DFT results

crystal; symmetry; system; functional; remark; result; experiment
Zr₄Ti₂NbMoSi₈; Cm, no. 8; -2.4% uniaxial strain along [010]; DFT (PBE); -; "length of lattice vector a 10.37 Å; lattice parameter b 7.298 Å; c lattice constant 8.567 Å; density 5.604 g cm⁻³; mean NN distance 2.524 Å; shortest Mo–neighbor distance in the first coordination shell 2.640 Å"; -
Ba₂SrTi₃O₉; Cmmm, no. 65; -; DFT (PBE); -; formation energy per atom -3.11 eV per atom; -
InGa₃Al₂P₆; Pm, no. 6; -; SevenNet-l3i5 (machine-learned potential); -; bulk modulus K 72 GPa; -
Ga2Pt; P4/mmm; -; rSCAN; -; "density of states within about 0.2 eV of the Fermi energy 0.440 states/eV per atom; average electron speed at the Fermi level 8.064 10⁵ m/s"; -
ZrSSe; -; ultrathin sheet; DFT (PBE); -; VBM depth below vacuum 5.68 eV; -
SnSi₂O₆; C2, no. 5; at 6 GPa; DFT (PBE); -; harmonic average of the effective mass of holes over crystal directions 2.774 m_e; -
Fe₄PtNi₃; P4/mmm, no. 123; -; DFT (PBE); -; magnetic moment 1.60 μB/atom; -
copper thiogallate; P3m1, no. 156; -; DFT (PBEsol); -; "density 4.439 g cm⁻³; mean NN distance 2.231 Å; length of lattice vector a 3.729 Å; c lattice constant 6.133 Å; average distance from the S site to its 4 nearest neighbors 2.295 Å"; CuGaS2 (chalcopyrite, I-42d): density 4.35 g/cm³
Ag₅CuSn₂; Pmm2, no. 25; -2% biaxial strain in the (100) plane; PET-OMAD-S (machine-learned potential); -; V/N 17.1 Å^3/atom; -
BaGe₂P₂; I4/mmm, no. 139; -; PW91; -; formation energy per atom -0.36 eV per atom; -
Ni; I4/mmm; at 2 GPa; AM05; -; V/N 10.3 Å^3/atom; Ni (Fm-3m) at ambient pressure: volume 10.94 Å³/atom (diffraction)
Sc₅Y₂N₇; R3̄m, no. 166; -; DFT (PBE); -; "density 4.777 g cm⁻³; mean NN distance 2.310 Å; length of lattice vector a 3.276 Å; c lattice constant 56.16 Å; average distance from the Y site to its 6 nearest neighbors 2.385 Å"; -
TiGe₂O₆; C2, no. 5; +2.25% biaxial strain in the (001) plane; WC; -; "ΔE vs. the undeformed cell 2.131 meV per atom; mean in-plane stress (negative in compression) 1.022 GPa"; -
InB2N3; P3m1; -; TASK; doubtful: so small a gap may close between the k-points; calculated bandgap 0.07 eV; -
Sn₂Si₃C₂Ge₃; R3m, no. 160; +2.4% biaxial strain in the (0001) plane, other dimensions held; SevenNet-l3i5 (machine-learned potential); doubtful: it relaxed to a cell whose proportions differ from the given one's by over 8%; "ΔE vs. the undeformed cell 7.406 meV per atom; mean in-plane stress (negative in compression) 2.440 GPa"; -
Re6SnGeC2; P4/mmm; -; PET-OMat-S (machine-learned potential); -; lowest optical phonon frequency at Γ (imaginary shown as negative) -131.1 cm-1; -
Cu2O; Pn-3m; +3% shear strain between [001] and [110]; PBE+D3(BJ); -; electron effective mass 0.94 m_e; unstrained Cu2O (cuprite, Pn-3m): electron mass 0.99 m_e (polaron mass, before polaron correction)
YbNi₂SiGe; I4mm, no. 107; +2.25% shear strain between [100] and [001]; DFT (PBE); -; "mean NN distance 2.459 Å; shortest Si–neighbor distance in the first coordination shell 2.283 Å; largest Si–ligand distance in the first coordination shell 2.525 Å"; -
ZrTiN2; R-3m; -; PET-OMAD-S (machine-learned potential); -; V/N 10.5 Å^3/atom; -
zirconium monosilicide; P6₃/mmc, no. 194; -; DFT (PBE); doubtful; density of states within about 0.2 eV of the Fermi energy 0.198 states/eV per atom; -
SiS2-type beryllium dichloride; -; -; PBE+D3; -; harmonic average of the effective mass of holes over crystal directions 3.106 m_e; -
Ga₂SeS; -; ultrathin sheet; HSE06@PBE; -; calculated bandgap 3.19 eV; -
L12 TiPd₃; Pm3̄m, no. 221; -; WC; -; formation energy per atom -0.68 eV per atom; TiPd3 (P63/mmc): formation enthalpy -260 kJ/mol, or -0.6737 eV/atom (powder, direct synthesis calorimetry)
Mo₂TiNbN₄; Pmmm, no. 47; -; MACE-MPA-0 (machine-learned potential); without LO-TO splitting; top zone-centre optical mode 434 cm-1; -